Calculations on Hg2AsBr [P3m1] with PBE+D3(BJ) yield an average DOS within approximately ±0.2 eV of the Fermi level of 0.146 states/eV per atom.
Calculations on zinc-blende CdS [F-43m] (+3% uniaxial strain along [001], other dimensions held) with PW91 yield a ΔE vs. the undeformed cell of 4.708 meV atom⁻¹ and a uniaxial stress (+ tensile, − compressive) of 1.978 GPa.
Calculations on Mn3Pt [Pm-3m] with MACE-MPA-0 (machine-learned potential) (remark: not the ground state) yield a K_0 of 133 GPa. As measured, it has a bulk modulus of 111 GPa.
Calculations on rock-salt ZnO [Fm-3m] with PBE+D3(BJ) (remark: doubtful) yield a K_0 of 176 GPa. Experiment gives it a bulk modulus of 191 GPa (powder, 300 K, X-ray P-V-T Birch-Murnaghan fit).
With PBE, we obtain for CuSnO3 [R-3, rhombohedral] (on the lattice of MnSnO3) an average nearest-neighbor distance of 2.101 angstrom and an average Cu-site bond length (6 nearest neighbors) of 2.206 angstrom.
Calculations on IrCoGe [P6_3/mmc, hexagonal] (at 12 GPa) with optB88-vdW yield an average DOS within approximately ±0.2 eV of the Fermi level of 0.654 states/eV per atom.
Calculations on Pb3SnO4 [Pm, monoclinic] (+2% biaxial strain in the (001) plane) with rev-vdW-DF2 (remark: doubtful: the k-points may have missed a band edge, or a crossing of bands) yield an electron effective mass of 0.46 m0.
Calculations on a sheet of SnO with HSE06@PBE yield an E_vac − E_CBM of 2.61 eV.
Calculations on cubic PbHfO3 [Pm-3m] (started as Pmmm) with r²SCAN (remark: doubtful: it includes the strain energy of another functional's geometry) yield a formation energy per atom of -2.71 eV per atom.
With PBE+U, we obtain for LiMnNiF6 [C2/c, monoclinic] a unit cell dimension a of 4.998 angstrom, a b-axis lattice constant of 8.747 angstrom, a unit-cell parameter c of 9.027 angstrom and a β (conventional cell) of 91.30 deg.
With HSE06, we obtain for Pb2FeTaO6 [P4/mmm, tetragonal] (+5.4% shear strain between [110] and [001]) (remark: not the ground state) a maximum atom-resolved spin moment of 4.256 μ_B. As measured, unstrained Pb2FeTaO6 (alloy, R3m) has an ordered moment of 3.08 μB (for Fe, 10 K, neutron powder diffraction).
Calculations on ZrTi3O8 [C222, orthorhombic] (+2.4% shear strain between [100] and [010]) with r²SCAN (remark: doubtful: the cells may differ in a second way, such as a distortion that only some of them made, so their differences needn't come from the stated change) yield an orientationally averaged effective hole mass (harmonic average) of 2.602 m0.
With PBE, we obtain for Mn2Ir5CuSi2 [Pbam] a net magnetization of 0.00 Bohr magnetons per atom.
With PBEsol, we obtain for PtCo2NiSi4 [Pm, monoclinic] an average DOS within approximately ±0.2 eV of the Fermi level of 0.306 states/eV per atom.
Calculations on ZrNb3O8 [Pmm2, orthorhombic] with MS2 (remark: doubtful: a missing or small moment may come from starting with too little spin, or none) yield an average DOS within approximately ±0.4 eV of the Fermi level of 0.261 states/eV per atom.
With PBEsol, we obtain for Ga3AlAs4 [P3m1] (-0.75% uniaxial strain along [0001]) a min. optical phonon freq. at Γ (imag. as negative) of 46.72 cm^-1.